Formula & Space group & System & observed & Functional & Remark & Result \\
\hline
LaYAg3Zn & Cm & - & - & SevenNet-l3i5 (machine-learned potential) & without LO-TO splitting & highest Γ-point phonon frequency 158 1/cm \\
C$_5$H$_4$N$_2$O$_3$S$_2$ & P$\bar{1}$, triclinic & - & volume = 11.38 Å³/atom (293 K, diffraction) & r2SCAN+D3(BJ)-ATM & - & cell volume per atom 10.9 Å^3/atom \\
C12H10CuN12 & P-1 & +0.75% biaxial strain in the (001) plane & - & PBEsol+DMFT & - & largest long-lived d-shell local moment in the paramagnetic state 0.716 Bohr magnetons; largest unscreened (instantaneous) d-shell local moment 0.874 Bohr magnetons \\
Zr4Ta2SiC4 & C2/m & - & - & HSE & - & electronic density of states near the Fermi level (within about 0.4 eV) 0.270 states/eV per atom \\
CdHg$_5$S$_5$Se & P3m1, trigonal & - & - & LDA & doubtful: it includes the strain energy of another functional's geometry & formation energy per atom -0.29 eV per atom \\
BiTaO$_4$ (bismuth tantalate) & C2/m, monoclinic & - & BiTaO4 (P-1): band gap = 2.77 eV (powder, UV-visible diffuse reflectance) & HSE06+D3(BJ) & - & calculated direct gap E$_g$,dir 2.843 eV \\
AgNCO & R3m & - & - & OFR2 & - & hole effective mass (harmonic mean over directions) 1.165 m0 \\
Bi$_2$Nb$_6$Zn & P$\bar{6}$2m, hexagonal & - & - & r²SCAN & - & elastic constant C$_{33}$ 196.8 GPa; elastic constant C$_{44}$ 54.02 GPa; isotropic Poisson ratio (VRH) 0.350; polycrystalline longitudinal sound velocity 4.499 km s⁻¹; polycrystalline transverse sound velocity 2.162 km s⁻¹; elastic Debye temperature θ$_D$ 268.5 K \\
Ba$_2$IrLaO$_6$ & C2/m, monoclinic & biaxial ε$_∥$ = -1%, (001) plane & - & CHGNet 0.3.0 (machine-learned potential) & - & strain energy 0.840 meV per atom; direction-averaged in-plane stress σ$_{ip}$ (positive for tension) -0.845 GPa \\
rutile MoO2 & P42/mnm & +1.5% biaxial strain in the (110) plane, other dimensions held & - & r²SCAN & - & mean nearest-neighbour (NN) spacing 2.017 angstrom; smallest first-neighbour distance of molybdenum 2.003 angstrom; distance from molybdenum to the furthest atom in its first coordination sphere 2.072 angstrom \\
HfNbSe2Te2 & C2/m & - & - & r2SCAN+rVV10 & doubtful: it includes the strain energy of another functional's geometry & formation energy per atom -0.97 eV per atom \\
high-temperature hexagonal barium aluminate & - & - & volume = 14.82 Å³/atom (diffraction) & MS2 & - & cell volume per atom 14.8 Å^3/atom \\
PtTiGeSi & P4mm & - & - & r²SCAN & - & K$_0$ 149 GPa \\
Mg3Pb3Se2Te4 & P3m1 & - & - & HSE & - & cell volume per atom 36.5 Å^3/atom \\
SrPtNi4 & P-6m2 & - & - & r²SCAN & doubtful & formation energy per atom -0.13 eV per atom \\
BrClIn$_2$O$_8$Sb$_4$ & I4/mmm, tetragonal & - & - & WC & - & calculated direct gap E$_g$,dir 1.739 eV \\